Pb$_2$ZrHfO$_6$ in I4mm was studied in LAK, where its formation energy equals -2.88 eV/atom.
RbPb$_2$PBr$_2$ in P$\bar{6}$m2 (biaxial ε$_∥$ = -1%, (0001) plane) was studied in PET-MAD-S 1.6 (machine-learned potential), where its lowest optical phonon at the zone centre (negative if imaginary) equals 33.86 cm⁻¹.
Within PET-OMat-S (machine-learned potential), WGeSi in Cm is found to have a shear modulus (Hill average) of 136.4 GPa and a Young's modulus (Hill average) of 328.8 GPa.
Within LAK, tetragonal perovskite BaTiO$_3$ (biaxial ε$_∥$ = +3%, (100) plane) is found to have a hole mass (harmonic mean over directions) of 1.323 m_e, an energy relative to the unstrained cell of 12.76 meV/atom and a mean in-plane stress, positive in tension of 5.146 GPa.
In experiments on Cs2Se3 (Cmc21), a = 8.015, b = 11.406, c = 8.282 Å (diffraction, on the paper's own axes). Within GGA-PBEsol, Cs2Se3 in Cmc21 is found to have a lattice constant a of 7.742 Å, a lattice constant b of 11.56 Å, a lattice constant c of 8.037 Å, a density of 4.641 g/cm³ and a mean distance to the nearest neighbour of 2.851 Å.
Y$_2$Re$_4$SiGeC$_2$ in Amm2 (biaxial ε$_∥$ = +0.8%, (001) plane) was studied in GGA-PBE, where its volume equals 16.1 Å³/atom.
Within GGA-PBE, Al$_4$P$_3$As in Amm2 is found to have a volume of 21.5 Å³/atom.
Experimentally, PbSe (Fm-3m) has a density of 8.15 g/cm³ (300 K). Within rev-vdW-DF2, PbSe in P6$_3$/mmc is found to have a density of 7.997 g/cm³, a mean distance to the nearest neighbour of 3.103 Å, a lattice constant a of 4.254 Å, a lattice constant c of 7.582 Å and a shortest distance from Pb to another atom of 3.103 Å.